Simulation summary

Compound & Symmetry & Case & Method & Remark & Result & experiment \\
\hline
ZrScLa2N4 & Imma & - & r2SCAN & 100% if the elements aren't told apart & fraction of the Wulff shape covered by the predominant {hkl} family 67 % & - \\
Ac2C2N & C2/m & - & r²SCAN+rVV10 & - & density 8.23 g/cc; energy relative to competing phases 64 meV/atom; atomisation energy per atom 6.21 eV atom⁻¹; DOS at the Fermi level 0.22 per eV per atom & - \\
VTa3Sb12O32 & P1 & - & r2SCAN & - & V/N 13 Å³ per atom & - \\
BaNb2O4 & P212121 & - & r2SCAN & - & bulk modulus K 152 GPa & - \\
YAlB2O6 & R-3 & - & r2SCAN & - & density 3.98 g/cc; energy relative to competing phases 17 meV/atom; atomisation energy per atom 6.88 eV atom⁻¹ & - \\
Pt2YCaSb2 & P-4m2 & - & r2SCAN & - & computed band-gap energy 0.0 eV & - \\
IrFeTa6 & Pm-3 & - & r2SCAN & - & bulk modulus K 227 GPa & - \\
double perovskite RhCuLa2O6 & - & - & r2SCAN & - & shear elastic modulus 56 GPa; Young's modulus (Y) 150 GPa & - \\
CdAg2GeS4 & Pmn2_1 & - & NEVPT2 & - & Co(II) ⁴T1(F) d–d band energy 0.8 eV; d–d excitation energy to the ⁴T_1(P) state of Co(II) 2.34 eV & - \\
TcP & P2_13 & no spin & r2SCAN & - & V/N 14 Å³ per atom & - \\
AlMgCuRb2Te4 & C222 & - & r²SCAN+rVV10 & - & magnetic moment per atom 0.0 μB per atom & - \\
CuBS2 & Pna2_1 & H in an interstitial position (H_i) & r²SCAN+rVV10, against HSE06's band edges & - & donor level below the CBM 2.24 eV; acceptor ionisation energy (EA − EV) 1.06 eV; ionization energy of the deepest defect level, measured from the nearer band edge 1.06 eV & - \\
Mg15CuO16 & I4/mmm & ion: O, by: vacancy, directions: 1 & r²SCAN+U (on a learned potential's structures, which DFT didn't relax again where its forces were small, with any size correction from that potential's own relaxations) & - & V_O hopping barrier E_mig for the easiest percolating pathway 2.32 eV & - \\
RhNbSi & Pnma & - & revTPSS & - & density 8.56 g/cc; DOS at the Fermi level 0.21 per eV per atom & - \\
TiHfMg2N4 & C2/c & - & r²SCAN+rVV10 & - & magnetic moment per atom 0.0 μB per atom & - \\
TaSr2N3 & C2/c & - & r²SCAN+rVV10 & - & E_f -1.4 eV atom⁻¹ & - \\
Sc2YO4 & Cmcm & - & r2SCAN & - & V/N 12 Å³ per atom & - \\
PtRuAs & Fm-3m & (211) surface & r²SCAN+rVV10 & - & surface energy per unit area 1.9 J/m2 & - \\
Sn5Cd5Ag12EuSiTe12Se12 & C2 & - & HSE06 & - & computed minimum direct energy gap 0.65 eV & - \\
NaBaO2H & P2_1 & - & r²SCAN+rVV10 & - & density 4.36 g/cc; atomisation energy per atom 4.27 eV atom⁻¹ & - \\
TaIrSn14Ti4O40 & P-1 & - & r²SCANh & - & magnetic moment per atom 0.0 μB per atom & - \\
In2HgS4 & R3m & - & r2SCAN & - & high-frequency dielectric constant ε∞ (r2SCAN) 7.82 & - \\
Al5C3N & P63mc & - & HSE06 & - & computed band-gap energy 1.6 eV & Al5C3N (alloy, P63/mmc): band gap = 2.2 eV \\
Pt2Ni4W3 & P2_1/m & - & r2SCAN & - & density 16.43 g/cc; energy relative to competing phases 15 meV/atom; atomisation energy per atom 6.15 eV atom⁻¹; DOS at the Fermi level 0.41 per eV per atom & - \\
AlBiTeO6 & P-31c & (10-12) surface & r2SCAN & - & surface energy per unit area 0.9 J/m2 & - \\
YOBr & P4/nmm & - & PBE0 & - & magnetic moment per atom 0.0 μB per atom & - \\
Cu4SnSiTe6 & P1 & - & r²SCAN+rVV10 & - & shear elastic modulus 25 GPa; Young's modulus (Y) 67 GPa & - \\
Mg3Sc4Si2 & P2/m & N in an interstitial position (N_i) & r2SCAN & - & binding energy Eb of one inserted N atom 3.19 eV; volume occupied by a single inserted N atom 0.5 Å³; net spin moment change of the simulation cell after inserting one nitrogen atom 0.05 Bohr magnetons & - \\
Au3Cu6Pt3Y & Imm2 & (001) surface & RPBE & relaxed again to a volume 11% larger than its try's & RPBE adsorption energy of O 0.56 eV; energy of adsorption of CO (GGA-RPBE) -1.35 eV; E_ads(O) − E_ads(CO) (RPBE) 1.92 eV & - \\
Pt5Li14B10C10 & R-3m & - & r²SCAN+D4 & - & V/N 9 Å³ per atom & - \\
TaTiRbO5 & Pnma & - & HSE06 & - & computed minimum direct energy gap 5.23 eV; computed Eg (with SOC) 5.11 eV; density 5.51 g/cc; energy relative to competing phases 32 meV/atom & - \\
Ti9Ni7O24 & P1 & - & r²SCAN+U & - & bulk modulus K 199 GPa & - \\